Computed values

* high-temperature tetragonal NiLa₂O₄: PBEsol+DMFT (remark: not the ground state) calculated energy band gap 0.9 eV [experiment: band gap 4.0 eV (K2NiF4 type)]
* Ni₄PtRh₅ (P3m1, no. 156), -2.4% uniaxial strain along [0001]: r2SCAN (remark: doubtful) strain energy per atom 7.821 meV atom⁻¹, uniaxial stress σ (positive in tension) -7.652 GPa
* orthorhombic ZnSnN2 (Pna21): r²SCAN+D3(BJ) crystal density 6.585 g cm⁻³, mean NN distance 2.044 Å, cell parameter a 5.835 Å, b-axis lattice constant 6.715 Å, c 5.461 Å, d_min(Sn–any atom) 2.055 Å [experiment: ZnSnN2 (Pna21): a = 5.954 Å (film, synchrotron XRD, on the paper's own axes)]
* ZnPtVLi (F4̄3m, no. 216), on the lattice of LiNbPtZn: HSE12s calculated energy band gap 0.6 eV
* Pd₄Pt₂La₂B (I4/mmm, no. 139): r2SCAN cell volume per atom 18 Å³ per atom
* AlAgMg₂Te₄ (I4̄2m, no. 121), -0.5% biaxial strain in the (100) plane: PET-OMAD-S (machine-learned potential) cell volume per atom 32 Å³ per atom
* SnInPd₃Ni₃ (Pm, no. 6), +1% biaxial strain in the (010) plane: vdW-DF2 electronic density of states near the Fermi level (within about 0.2 eV) 0.683 states/eV per atom
* Nb₁₂TiTa₂ (I4/m, no. 87), -2.25% uniaxial strain along [001]: r2SCAN cell parameter a 7.433 Å, c 9.685 Å, crystal density 9.461 g cm⁻³, mean NN distance 2.823 Å, shortest Ta–X distance (X in the first shell) 2.862 Å, first-shell Ta bond distance (max.) 2.881 Å
* C₂H₉N₄O₄As (Cc, no. 9): HSE06+D3 (remark: doubtful) mh* (harmonic average over directions) 4.418 m_e
* ZnCu₂Ba₂O₂S₂ (I4/mmm, no. 139): r2SCAN calculated energy band gap 1.1 eV
* Ca4Bi2O (I4/mmm), +1.5% uniaxial strain along [100], other dimensions held: WC electron effective mass 0.20 m_e
* ZnCd4S4Se (P1), -1% uniaxial strain along [010]: HSE06 cell parameter a 5.870 Å, b-axis lattice constant 7.068 Å, c 7.179 Å, crystal density 4.824 g cm⁻³, mean NN distance 2.461 Å, shortest S–X distance (X in the first shell) 2.356 Å
* fcc Zr: WC electronic density of states near the Fermi level (within about 0.4 eV) 1.428 states/eV per atom
* YTaO4 (I41/a), at 20 GPa: r2SCAN cell parameter a 5.047 Å, c 10.38 Å, crystal density 8.386 g cm⁻³, mean NN distance 1.941 Å, average distance from the Y site to its 8 nearest neighbors 2.264 Å [experiment: YTaO4 (phase not stated) at ambient pressure: density 7.5 g/cm³ (Nb-activated phosphor)]
* Al₅Ir₃Co₃Ge (Cmm2, no. 35): PBEsol ΔEf -0.7 eV/atom
* AgCuCoSn (Pmmm): PET-OMat-S (machine-learned potential) Voigt–Reuss–Hill shear modulus 34.69 GPa, Hill-averaged Young's modulus 94.61 GPa, polycrystalline Poisson's ratio ν (Hill average) 0.363, longitudinal wave speed cL in a polycrystal 4.130 km s⁻¹, polycrystalline shear wave velocity 1.913 km s⁻¹, ΘD (elastic) 258.5 K